First-principles data

Task: estimate the DFT (LDA) result for SnPtS₂Se₂ (C2/m, no. 12) (under uniaxial strain of +0.8% in the [001] direction).
Answer: theoretical smallest direct gap 0.893 eV

Measurements on CuBr (F-43m) find a band gap of 3.08 eV (γ, cubic, direct, at low temperature).
Task: estimate the SCAN result for zinc-blende CuBr.
Answer: theoretical smallest direct gap 0.846 eV

Q: What does RS-DDH+SOC give for MgIn₂S₄ (P4̄2m, no. 111)?
A: The theoretical smallest direct gap is 3.194 eV.

Task: estimate the DFT-PBEsol result for SrAl₂C₂ (P3̄m1, no. 164) (ε_biax = +0.5% in the (0001) plane).
Answer: theoretical smallest direct gap 1.319 eV

Task: estimate the hybrid DFT (HSE06) result for Cs₃AuO (Pm3̄m, no. 221).
Answer: theoretical smallest direct gap 0.875 eV

Q: What does hybrid DFT (HSE06) give for GaVO4 (P2/c)?
A: The theoretical smallest direct gap is 2.914 eV.

In experiments on unstrained SnO2 (tetragonal, P42/mnm), the band gap is 3.54 eV (300 K).
Task: estimate the HISS result for pyrite-type SnO2 (Pa-3) (+0.75% shear strain between [110] and [001]).
Answer: theoretical smallest direct gap 4.215 eV, strain-induced change in total energy 0.266 meV atom⁻¹ and stress in shear 1.060 GPa

Task: estimate the hybrid DFT (HSE06) result for ScCuSnS₃ (P2₁/m, no. 11) (using the YCuSnS₃ cell parameters).
Answer: theoretical smallest direct gap 2.009 eV

Task: estimate the DFT-PBEsol result for CsICl2 (P63/mmc).
Answer: theoretical smallest direct gap 2.415 eV

Task: estimate the hybrid DFT (HSE06) result for Sr₄N₂HCl (R3̄m, no. 166).
Answer: theoretical smallest direct gap 2.931 eV, Hill shear modulus 30.84 GPa, VRH Young's modulus 75.87 GPa, elastic tensor component C11 103.6 GPa, elastic tensor component C12 29.74 GPa and elastic tensor component C13 21.64 GPa

Q: What does hybrid DFT (HSE06) give for ordered Ba₀.₇₅Sr₀.₂₅O (Pm3̄m, no. 221) (applied [110]–[001] shear of +1.5%)?
A: The theoretical smallest direct gap is 3.451 eV.

Task: estimate the QSGW result for SrCd₂TeO₆ (R3̄, no. 148).
Answer: theoretical smallest direct gap 4.571 eV

Q: What does hybrid DFT (HSE06) give for Ba₂AlTaO₆ (P4/mmm, no. 123)?
A: The theoretical smallest direct gap is 2.725 eV.

Q: What does B3PW91 give for LaBrI₂ (Cmcm, no. 63) (ε_biax = +3% in the (010) plane)?
A: The theoretical smallest direct gap is 4.009 eV.

Task: estimate the HLE17 result for zinc-blende Si₀.₅Ge₀.₅ (under uniaxial strain of +2.25% in the [110] direction).
Answer: theoretical smallest direct gap 1.318 eV

Q: What does hybrid DFT (HSE06) give for GeBi2S4 (R-3m) (at 1.5 GPa)?
A: The theoretical smallest direct gap is 1.043 eV.

Measurements on MgZn2O3 (alloy, P63mc) find a band gap of 3.99 eV (film, optical transmission).
Task: estimate the hybrid DFT (HSE06) result for MgZn₂O₃ (Imm2, no. 44).
Answer: theoretical smallest direct gap 3.192 eV

Q: What does hybrid DFT (HSE06) give for ordered LiBeP₀.₅Sb₀.₅ (P4mm, no. 99)?
A: The theoretical smallest direct gap is 1.448 eV.

Task: estimate the rSCAN result for Mg₅CdO₆ (P3̄m1, no. 164).
Answer: theoretical smallest direct gap 3.141 eV

Q: What does DFT-PBEsol give for ordered In₀.₇₅Al₀.₂₅P₀.₅As₀.₅ (Amm2, no. 38)?
A: The theoretical smallest direct gap is 0.504 eV.

In the lab, GaSb (F-43m) shows a band gap of 0.7 eV (sphalerite).
Q: What does TPSSh give for zinc-blende GaSb (F4̄3m, no. 216)?
A: The theoretical smallest direct gap is 0.689 eV.

Q: What does hybrid DFT (HSE06) give for ordered Mg₀.₂₅Cd₀.₂₅Zn₀.₅S (R3m, no. 160) (under uniaxial strain of -1.2% in the [112̄0] direction)?
A: The theoretical smallest direct gap is 2.762 eV.

Task: estimate the DFT (r2SCAN) result for HgGaAsS (R3m, no. 160).
Answer: theoretical smallest direct gap 0.391 eV

Task: estimate the DD-r2SCANH result for ordered In₁.₂₅Ga₀.₂₅Al₀.₅O₃ (P1, no. 1) (ε_biax = +1% in the (100) plane).
Answer: theoretical smallest direct gap 4.684 eV

Q: What does hybrid DFT (HSE06) give for ScRhZn₄ (F4̄3m, no. 216) (under uniaxial strain of +2.4% in the [001] direction)?
A: The theoretical smallest direct gap is 0.841 eV.

Q: What does r2SCAN+D3(BJ) give for CsKLuInCl₆ (R3, no. 146) (using the CsKScInCl₆ cell parameters)?
A: The theoretical smallest direct gap is 3.663 eV.

As measured, unstrained CuPS3 (P42/mnm) has a band gap of 2.2 eV (298 K, UV-vis diffuse reflectance).
Task: estimate the DD-r2SCANH result for CuPS₃ (P4₂/mnm, no. 136) (under uniaxial strain of +3.6% in the [001] direction).
Answer: theoretical smallest direct gap 2.482 eV

Task: estimate the rMGGAC result for ordered Si₀.₁₂₅Ge₀.₈₇₅ (P4̄m2, no. 115) (under uniaxial strain of -1% in the [110] direction) (remark: doubtful: the run may have ended in a false, metastable or unconverged electronic or spin state).
Answer: theoretical smallest direct gap 1.089 eV

Task: estimate the PBE0 result for ordered Cd₀.₅Hg₀.₅S₀.₅Se₀.₅ (Pmm2, no. 25).
Answer: theoretical smallest direct gap 1.462 eV

Q: What does r2SCAN+D3(BJ) give for Cs2NaIrCl6 (Fm-3m)?
A: The theoretical smallest direct gap is 1.940 eV.

Task: estimate the rSCAN result for GaAsO₃ (R3m, no. 160).
Answer: theoretical smallest direct gap 3.855 eV

Task: estimate the hybrid DFT (HSE06) result for Ra₂LaSbO₆ (R3̄, no. 148) (under uniaxial strain of -0.75% in the [112̄0] direction).
Answer: theoretical smallest direct gap 5.620 eV